half-Heusler NiTiGe by DFT (LDA) -> volume 14 Å³ per atom
Ti4Co7Ge3Si3 (R3m) by MACE-MPA-0 (machine-learned potential) -> volume 13 Å³ per atom
AlScIn2N4 (R3m, rhombohedral) by PET-OMat-S (machine-learned potential) (remark: without LO-TO splitting) -> top optical phonon 629 cm⁻¹
Ca2SiO4 (P21/c) by rigid-ion Morse (force field) -> bulk modulus 80 GPa [observed: bulk modulus 103 GPa (powder)]
BaAu5 (P6/mmm), +4.5% uniaxial strain along [1-100] by DFT (r2SCAN) -> volume 22 Å³ per atom [observed: unstrained BaAu5 (P6/mmm): volume 21.23 Å³/atom (diffraction)]
GeSi5 (Imm2, orthorhombic), at 4 GPa by DFT (LDA) (remark: without LO-TO splitting) -> top optical phonon 533 cm⁻¹
ilmenite-type TiNiO3, -1.2% biaxial strain in the (0001) plane by rigid-ion Morse (force field) -> volume 10 Å³ per atom [observed: unstrained TiNiO3 (R-3): volume 10.11 Å³/atom (diffraction)]
AlGa2PSb2 (P3m1, trigonal) by DFT (r2SCAN) -> calculated band gap 0.0 eV
CdPbO2 (P4/mmm) by WC -> density of states within about 0.2 eV of the Fermi level 0.100 states/eV per atom
ordered InP0.5As0.5 (P3m1, trigonal), +1% biaxial strain in the (0001) plane by PET-OMat-S+D3(BJ) (machine-learned potential) -> volume 27 Å³ per atom
cubic perovskite NbKO3, +2% biaxial strain in the (001) plane by GW (G0W0 from LDA) -> calculated smallest direct gap 3.179 eV
Ge5Sn (I-4m2, tetragonal), +1.5% uniaxial strain along [001] by DFT (LDA) -> volume 25 Å³ per atom